crystal, space group, case, theory, remark, result, lab value
RbScMnF6, "Imma, No. 74", -, PBE+U, -, highest spin moment of any atom 4.670 μB, -
zinc-blende InP, F-43m, -, DFT-LDA, -, effective mass of electrons 0.05 m_0, electron mass = 0.08 m_e (300 K)
L12 Pt3In, "Pm-3m, No. 221", -, DFT (PBE), -, volume per atom 16.6 Å³/atom, volume = 15.86 Å³/atom (diffraction)
NaLiSb2Se4, "Cm, No. 8", -, PET-OMat-S (machine-learned potential), without LO-TO splitting, ω_max(Γ) 253 cm-1, -
caesium lead chloride, "Pnma, No. 62", fixed CsPbBr3 cell, DFT (PBE), -, theoretical min. direct gap 3.515 eV, -
alpha-trigermanium tetranitride, -, -, HSE06@PBE, -, theoretical min. direct gap 3.733 eV, -
Ta3Hf4VSi8, "Pmm2, No. 25", -, DFT (PBE), -, density 9.539 g/cc; average distance from each atom to its closest neighbor 2.623 Å; lattice parameter a 3.604 Å; lattice constant b 7.608 Å; lattice constant c 9.730 Å; mean V-site bond distance (CN = 10) 2.733 Å, -
ordered ZrS1.5Te0.5, "Pmn2_1, No. 31", (010) in-plane biaxial strain of -3%, DFT-LDA, -, volume per atom 22.3 Å³/atom, -
NiCu, "I4_1/amd, No. 141", (001) in-plane biaxial strain of +1.5%, DFT (PBE), -, electronic DOS g(E_F) 1.066 states/eV per atom; average band velocity magnitude at E_F 1.912 10⁵ m/s; strain energy E_s 1.768 meV/atom, -
FePtNi6, P4/mmm, -3% biaxial strain in the (001) plane, EAM (force field), -, volume per atom 11.0 Å³/atom, -
HfSSe, -, "sheet, +2% biaxial strain in its plane", HSE06@PBE, -, electron affinity χ 4.57 eV, -
InScAl2O6, P21/c, +1% biaxial strain in the (001) plane, PET-MAD-S 1.6 (machine-learned potential), -, lowest zone-center optical phonon frequency (negative if imaginary) -79.70 cm-1, -